When SrMnCr2O8 (space group P-3m1) is calculated with r2SCAN+U, the in-plane (ab) electron effective mass is 2.5 m_0 and the conduction-band effective mass along c is 4.5 m_0.

We ran DFT (r2SCAN) on Ca2Rb3Cl2F5 (space group I4/mmm) and found that its in-plane (ab) electron effective mass is 0.49 m_0 and its conduction-band effective mass along c is 0.48 m_0.

We ran r2SCAN+rVV10 on CdAs2 (space group P2_1/c) and found that its me* (2° from [001]) is 0.080 m_0, its electron mass in a direction 2° away from the perpendicular to the b–c plane is 0.19 m_0 and its effective mass of electrons along the crystallographic b axis is 0.27 m_0. Experimentally, CdAs2 (I4122) has an electron mass of 0.58 m_e (in the basal plane, cyclotron resonance).

We ran r2SCAN+U+rVV10 on CrBrCl2 (space group C2/m) and found that its electron effective mass at 8° from [101] is 1.3 m_0, its effective mass of electrons along the crystallographic b axis is 4.7 m_0 and its electron effective mass at 9° from [10−1] is 8.7 m_0.